Simulation summary

1. Na5Cl3Br2 (space group Immm): PET-OMat-S (machine-learned potential) volume 24.9 Å³/atom
2. zincblende AlN: r2SCAN volume 10.4 Å³/atom; vs expt.: AlN (P63mc): volume = 10.43 Å³/atom (diffraction)